formula	symmetry	case	theory	remark	result	expt.
KAlO<sub>2</sub>	Fd-3m, cubic	-	WC	-	Voigt–Reuss–Hill shear modulus 36.07 GPa; VRH Young's modulus 95.98 GPa; C<sub>11</sub> 111.5 GPa; C<sub>12</sub> 85.70 GPa; C<sub>44</sub> 69.52 GPa	-
AuCdGa4	Pmn21	-	LDA	doubtful: the average over energy may be far from the value at the Fermi level itself, and can even change the other way	density of electronic states g(E) within roughly 0.4 eV on either side of the Fermi level 0.332 states/eV per atom	-
TaW2Mo2	Fmm2	-	PBE	-	cell volume per atom 16.4 Å3/atom	-
ZrW<sub>2</sub>N<sub>3</sub>	I4/mmm, tetragonal	-	r²SCAN	-	crystal density 12.94 g cm⁻³; mean NN distance 2.139 angstrom; unit cell dimension a 3.118 angstrom; cell length c 13.22 angstrom; average distance from the W site to its 6 nearest neighbors 2.189 angstrom	-
zinc-blende SiC	-	+1.2% [001] uniaxial strain	GFN1-xTB (tight binding)	-	effective mass of electrons 0.43 m_e	unstrained SiC (zincblende, F-43m): electron mass 0.31 m_e
FeCoPt	Imm2	-1% uniaxial strain along [010]	PBEsol	-	unit cell dimension a 2.640 angstrom; cell length b 3.532 angstrom; cell length c 7.982 angstrom; crystal density 13.82 g cm⁻³; mean NN distance 2.545 angstrom; shortest Pt–X distance (X in the first shell) 2.598 angstrom	-
Sb2Te3	Pnma	+2% biaxial strain in the (100) plane	PBE+D3(BJ)	-	unit cell dimension a 12.23 angstrom; cell length b 4.301 angstrom; cell length c 12.26 angstrom; crystal density 6.449 g cm⁻³; mean NN distance 2.909 angstrom; shortest Te–X distance (X in the first shell) 2.847 angstrom	unstrained Sb2Te3 (R-3m): density 6.44 g/cm³ (298 K)
ordered GaSe<sub>0.25</sub>S<sub>0.75</sub>	-	isolated sheet, +0.8% in-plane uniaxial strain perpendicular to the shortest lattice vector	r2SCAN+D3(BJ)	-	computed smallest direct gap 2.836 eV	-
AgHV<sub>2</sub>O<sub>6</sub>	R3, rhombohedral	-	PBEsol	-	cell volume per atom 10.4 Å3/atom	-
rhombohedral BiAlO3	R3c	+2% biaxial strain in the (0001) plane, other dimensions held	r²SCAN	-	energy difference ΔE with respect to the unstrained lattice 10.84 meV atom⁻¹; average in-plane stress (tensile positive) 7.984 GPa	-
Li<sub>2</sub>MgMn<sub>3</sub>O<sub>8</sub>	R-3m, rhombohedral	-	PW91	-	net spin moment 0.64 Bohr magnetons per atom	Li2MgMn3O8 (P4332): net moment 0.643 μB/atom (roughly, at 1.8 K, by magnetisation measurements, on a polycrystal)
NbMoN<sub>2</sub>	P-3m1, trigonal	+1% equibiaxial strain in (10-10)	PET-MAD-S 1.6 (machine-learned potential)	-	cell volume per atom 10.5 Å3/atom	-
Mn3Co3GaPb	P4mm	-	optB86b-vdW	-	cell volume per atom 13.3 Å3/atom	-
Hg<sub>2</sub>ZnTe<sub>3</sub>	C2, monoclinic	-1% equibiaxial strain in (100)	PBE0@PBE	-	computed smallest direct gap 1.693 eV	-
Al3PN2	Cmc21	-4.5% uniaxial strain along [001]	PBE	doubtful	hole conductivity effective mass (directional harmonic mean) 1.001 m_e	-
BrF<sub>3</sub>	Cmc2<sub>1</sub>, orthorhombic	(001)-plane biaxial strain: +1%, cell clamped out of plane	PBE+D3(BJ)	-	effective mass of electrons 1.52 m_e	-
Pb<sub>2</sub>SbF	P4/mmm, tetragonal	using the Ba<sub>2</sub>SbF cell parameters	SevenNet-0 (machine-learned potential)	-	C<sub>11</sub> 13.61 GPa; C<sub>12</sub> 28.27 GPa; C<sub>13</sub> 2.74 GPa; C<sub>33</sub> 20.45 GPa; C<sub>44</sub> 4.50 GPa	-
ordered Hf<sub>0.5</sub>Ti<sub>0.5</sub>S<sub>2</sub>	P2/m, monoclinic	under +2.25% shear between [010] and [001]	HSE06	-	computed smallest direct gap 1.022 eV	-
SnGeRhVTe<sub>6</sub>	-	isolated sheet	PW91	-	highest spin magnetic moment among all atomic sites 1.927 μB	-
PbLaAlO<sub>4</sub>	I4mm, tetragonal	-	HSE06@PBE	-	computed band-gap energy 3.38 eV	-
FePtNi<sub>6</sub>	Cmcm, orthorhombic	-	PBE	-	density of electronic states g(E) within roughly 0.4 eV on either side of the Fermi level 1.184 states/eV per atom; spin polarisation of the electronic states near the Fermi level -56.76 %; highest spin magnetic moment among all atomic sites 2.938 μB	-
Sc<sub>3</sub>Ga<sub>2</sub>Al<sub>3</sub>N<sub>8</sub>	P3m1, trigonal	-	PBEsol	-	effective mass of electrons 0.30 m_e	-
Ca12GdAl14	C2/m	-	PBE+U	-	cell volume per atom 25.7 Å3/atom	-
Ta<sub>3</sub>Nb<sub>3</sub>C<sub>2</sub>N<sub>4</sub>	Pm, monoclinic	-	PET-OMat-S (machine-learned potential)	-	cell volume per atom 11.9 Å3/atom	-